With hybrid DFT (HSE06), we obtain for Li2MnSiSe4 in I-42m (+2.25% (001) biaxial strain) a calculated band gap of 3.05 eV. Calculations on ZrTaSe2Te2 in P-3m1 (under an applied pressure of 1.5 GPa) with HSE06+D3(BJ) yield a calculated band gap of 0.00 eV. With DFT (LDA), we obtain for ordered Mo0.75W0.25Se2 in Cm a calculated band gap of 0.91 eV. Calculations on ZnVO3 in C2/c (spins alternating (001) planes) with DFT (r2SCAN) yield a calculated band gap of 0.00 eV. With DFT (r2SCAN), we obtain for cubic perovskite strontium ferrate(IV) (+2% (001) biaxial strain, out-of-plane dimension fixed) a calculated band gap of 0.00 eV. Measurements on SrFeO3 (Pm-3m) find a band gap of 0.0 eV (film, ellipsometry). With hybrid DFT (HSE06), we obtain for Ru2CuAl6 in C2/c a calculated band gap of 0.00 eV. Calculations on CsTiSe2 (cesium titanium selenide) in C2/c (-1% (100) biaxial strain) with hybrid DFT (HSE06) yield a calculated band gap of 1.89 eV. With r2SCAN+rVV10, we obtain for Ca2LaRuO6 (calcium lanthanum ruthenium oxide) in P-1 a calculated band gap of 0.95 eV. With HISS, we obtain for Mn2AlPt intermetallic in P4/mmm (remark: not the ground state) a calculated band gap of 0.00 eV. With hybrid DFT (HSE06), we obtain for AuCu2InSn4 in P-3m1 a calculated band gap of 0.00 eV. With SCAN, we obtain for Zr2PtNi3Si4 (zirconium platinum nickel silicide) in P-4m2 a calculated band gap of 0.00 eV. With hybrid DFT (HSE06), we obtain for beta-Li3PO4 in Pmn21 (-1% uniaxial strain along [100]) a calculated band gap of 7.87 eV. Experiment gives unstrained Li3PO4 (γ, Pnma) a band gap of 8.0 eV (single crystal). With HSE06+D3(BJ), we obtain for sulfur dioxide (SO2) in Aea2 a calculated band gap of 4.15 eV. Calculations on K3MnCl5 in I4/mcm (spins ferromagnetic) with hybrid DFT (HSE06) yield a calculated band gap of 5.40 eV. Calculations on TaSi5C6 in P-4m2 with DFT (r2SCAN) yield a calculated band gap of 0.00 eV. With vdW-DF-C09, we obtain for cubic barium zirconate in Pm-3m (-2% (110) biaxial strain) a calculated band gap of 2.99 eV. Experimentally, unstrained BaZrO3 (cubic perovskite, Pm-3m) has a band gap of 5.33 eV. Calculations on Cu4MnSi2S7 in C2 with evGW@r2SCAN yield a calculated band gap of 2.59 eV. With GLLB-SC, we obtain for Ba2Sc2O5 (barium scandium oxide) in Pbam (under an applied pressure of 2 GPa) a calculated band gap of 5.94 eV. With HSE06+D3(BJ), we obtain for NbSeS in P-3m1 (P-3m1 ordering, 12% unlike pairs) a calculated band gap of 0.00 eV. Calculations on GaAlNBi in Pmn21 (cell parameters taken from GaAlNSb) with HSE06+D3(BJ) yield a calculated band gap of 0.00 eV. Calculations on C4H10N2Se4 in P21/c with sX-LDA yield a calculated band gap of 0.00 eV. Calculations on C4Si in R3m (+2.4% [0001] uniaxial strain, lateral dimensions fixed) with hybrid DFT (HSE06) yield a calculated band gap of 2.13 eV. Calculations on MgZrCo2 intermetallic in Fm-3m with r2SCAN+SOC yield a calculated band gap of 0.00 eV. With DD-RSH-CAM, we obtain for Cs2PbCl5Br in I4mm a calculated band gap of 3.49 eV.